Calculated properties

[G₀W₀@PBE] orthorhombic BiISe (space group Pnma, orthorhombic), structure relaxed with r2SCAN+rVV10: theoretical minimum direct band gap = 2.18 eV [observed: BiISe (Pnma): smallest direct gap = 1.39 eV (film, room-temperature photoluminescence peak)]
[r2SCAN, corrected for spin-orbit coupling] trigonal Ge3O11Pb5 (space group P3, trigonal): theoretical minimum direct band gap = 2.73 eV [observed: band gap = 3.2 eV (single crystal, approximate)]
[r2SCAN+D4] cubic O3Sc2: theoretical minimum direct band gap = 4.45 eV [observed: optical gap = 5.65 eV (polycrystal, Tauc analysis of the UV absorption edge)]
[r2SCAN0] monoclinic GeP, structure relaxed with r2SCAN+rVV10: theoretical minimum direct band gap = 2.07 eV [observed: band gap = 0.9 eV]